Simulation summary

Within r2SCAN+rVV10, ThCBr (space group C2/m) is found to have a spin polarisation of the current, negative for the minority spin of 0.0 %, a root-mean-square Fermi velocity of 4.46 10⁵ m/s, a lowest plasma frequency of any direction of 0.18 eV, a resistivity times mean free path of 26.3 10⁻¹⁶ Ω m², a resistivity times mean free path, along the best axis of 14.4 10⁻¹⁶ Ω m² and a highest plasma frequency of any direction of 3.91 eV.
Rb7CaLu6F27 (space group Imm2) was studied in r2SCAN, where its magnetic moment equals 0.00 μB per atom.
B2 ScAl (space group Pm3̄m) was studied in r2SCAN, where its formation energy equals -0.47 eV per atom.
Within r2SCAN+rVV10, SrSc2Te4 (space group P2/m) is found to have an electron effective mass of 0.48 electron masses.
Within r2SCAN, the Sr-Co-Al compound SrCo₂Al₉ (space group P6/mmm) is found to have a magnetic moment of 0.00 μB per atom.
barium rhodium hydride (Ba₂RhH₄) (space group I4/mmm) was studied in PBEsol with the coupling to phonons, where its Sommerfeld coefficient γ equals 6.26 mJ/(mol K²).
Na₄ZnPCl₃ (space group P6₃/mmc) was studied in r2SCAN+rVV10, where its energy above competing phases equals 6 meV/atom.
Within HSE06, SrCu₂GeSe₄ (space group Ama2) is found to have a formation energy of -0.84 eV per atom.
PdGeS₃ (space group C2/m) (temperature: 300, bands: hse06, carriers: holes, doping: 19) was studied in derived from HSE06 and from r2SCAN's bands fitted to HSE06's (with spin-orbit coupling), where its computed band gap with spin-orbit coupling equals 2.67 eV.
Within r2SCAN, tungsten germanide (WGe₂) (space group I4/mmm) is found to have a phonon-limited resistivity at 300 K along the best direction in r2SCAN of 20.68 μΩ cm.
Within r2SCAN, the Pd-Zn-Al compound Pd₄ZnAl₃ (space group Im3̄m) is found to have a width of the hyperbolic range of photon energy of 0.00 eV, a chroma C* of 46, a lightness L* of 84, a redness a* of 5, a yellowness b* of 46 and a least plasma energy over polarisations of 7.97 eV.
thorium rhodium boride (ThRh₂B₂) (space group I4/mmm) was studied in r2SCAN, where its volume equals 14.6 Å³ per atom.
mercury niobium chloride (Hg₄NbCl₆) (space group P3̄1m) was studied in r2SCAN+rVV10, from the optical spectrum, where its plasma energy of the free electrons equals 4.82 eV.
Y2SnTe5Se2 (space group Cmcm) was studied in r2SCAN+rVV10, for the best-conducting or the mean polarisation (remark: above a zero of ε1 at 3.58 eV that is too damped to count), where its energy of the lowest plasmon for the best-conducting or the mean polarisation equals 16.75 eV.
D023 HfAl₃ (space group I4/mmm) was studied in r2SCAN with the coupling to phonons, where its Sommerfeld coefficient γ in r2SCAN equals 3.02 mJ/(mol K²).
Within rev-vdW-DF2, OF₂ (space group Pnma) is found to have a volume of 15.2 Å³ per atom.
barium gallium titanium oxide (Ba₃Ga₂TiO₈) (space group Pc) was studied in HSE06, where its computed least direct gap equals 3.81 eV.
BN (space group P6̄m2) was studied in at 0 K, r2SCAN, where its largest clamped Pockels coefficient r equals 4.22 pm/V, its largest clamped n³r equals 38.0 pm/V and its clamped n³r over the permittivity along the field in the best direction equals 6.31 pm/V.
When LiBaSb (P63/mmc) is measured, the volume is 31.22 Å³/atom (293 K, diffraction). lithium barium antimonide (LiBaSb) (space group Pnma) was studied in HSE06+D3, where its volume equals 28.4 Å³ per atom.
BeZnH4 (space group C2221) was studied in r2SCAN+rVV10, where its magnetic moment equals 0.00 μB per atom.
When Lu2NiSn6 (Cmmm) is measured, the volume is 23.24 Å³/atom (diffraction). Within r2SCAN+rVV10, the Lu-Ni-Sn compound Lu₂NiSn₆ (space group Cmmm) (without spin polarization) is found to have a volume of 23.0 Å³ per atom.
PdAuSb2 (space group P-3m1) was studied in r2SCAN, where its formation energy equals -0.23 eV per atom.
Within a calculation of effective masses (r2SCAN on HSE06's structure, without spin-orbit coupling), Pd₃P₂S₈ (space group P3̄m1) is found to have a mean hole mass of 2.50 mₑ, a density-of-states mass of the electrons of 1.54 mₑ, an electron mass in the lightest direction of 0.96 mₑ, an electron mass in the heaviest direction of 1.06 mₑ, an electrons' distance to the next band at their edge of 0.51 eV and a density-of-states mass of the holes of 5.32 mₑ.
KNbSiO5 (space group Cm) was studied in HSE06, where its computed least direct gap equals 4.06 eV.
lutetium iridium beryllium boride (LuIr₂BeB) (space group I4mm) was studied in r2SCAN, where its magnetic moment equals 0.00 μB per atom.
Within r2SCAN, Cs13S2 (space group R-3) is found to have a formation energy of -0.44 eV per atom.
CaZnAsF (space group P4/nmm) (temperature: 300) was studied in Boltzmann equation in r2SCAN+rVV10, where its mean lattice thermal conductivity at 300 K by the Boltzmann equation in r2SCAN equals 4.18 W/(m K).
Within r2SCAN, LiSCN (space group Pmn2₁) is found to have a formation energy of -0.42 eV per atom.
Within r2SCAN+rVV10, Bi₄Te₂O₉Br₂ (space group P4mm) is found to have a volume of 16.6 Å³ per atom.
Cs₂HF (space group Fm3̄m) was studied in r2SCAN, where its magnetic moment equals 0.00 μB per atom.
Within r2SCAN+rVV10, α-PbSnF₄ is found to have a lowest optical vibration at Γ of -29 cm⁻¹ and a highest vibration at Γ, with the longitudinal shift of 446 cm⁻¹.
Within r2SCAN, yttrium copper silicide (YCu₂Si₂) (space group I4/mmm) is found to have a share of sunlight that a flat surface absorbs of 46 %, a plasmonic quality −ε1/ε2 at 800 nm of 0.00, a reflectance at 800 nm of 52 %, a transmittance of daylight through a film 10 nm thick of 28 %, a contrast of the reflectance between polarisations at 800 nm of 1 points and a ratio of the second-greatest to the greatest of the three principal plasma energies of 1.